orthorhombic ordered GaP0.25As0.75 in Amm2, orthorhombic, +1.2% uniaxial strain parallel to [100] by DFT-PBE => orientationally averaged effective hole mass (harmonic average) 0.069 m₀, strain energy per atom 1.051 meV per atom, uniaxial tensile stress (negative in compression) 1.286 GPa
hexagonal ordered AlSe0.5S0.5 in P-6m2, hexagonal by PBE+D3(BJ) => orientationally averaged effective hole mass (harmonic average) 0.518 m₀, G_VRH 19.34 GPa, aggregate Young's modulus Y (VRH) 48.40 GPa, elastic modulus C11 101.4 GPa, elastic modulus C12 26.91 GPa
orthorhombic hafnium silicate in Cmmm, orthorhombic by revPBE (remark: without LO-TO splitting) => highest-frequency Γ mode without LO–TO splitting 823 cm⁻¹ [lab value: HfSiO4 (I41/amd): highest zone-centre phonon = 1022 cm⁻¹ (powder, Raman spectroscopy)]
orthorhombic CrMnS4 in Cmmm, orthorhombic by DFT-PBE (remark: not the ground state) => D(E) averaged from about 0.2 eV below to about 0.2 eV above EF 0.654 states/eV per atom, spin polarisation near the Fermi level 58.69 %, maximum spin magnetic moment on a single atom 2.757 μB
trigonal GaAl2N3 in P3m1, trigonal, -1% biaxial strain parallel to (0001) by GLLB-SC => electron band mass 0.31 m₀
tetragonal CoPdNi in I4mm, tetragonal by DFT-PBE => unit-cell parameter a 2.631 angstrom, cell length c 10.83 angstrom, density 9.927 g/cm³, mean distance to the closest neighbouring atom 2.513 angstrom
orthorhombic barium metasilicate in Amm2, orthorhombic by HSE06@PBE => theoretical band gap Eg 4.96 eV
orthorhombic ordered ZnS0.2Se0.6Te0.2 in Imm2, orthorhombic, +1.5% biaxial strain parallel to (001) by Stillinger-Weber (force field) => strain energy per atom 3.733 meV per atom, half-trace of the in-plane stress tensor (compression negative) 1.692 GPa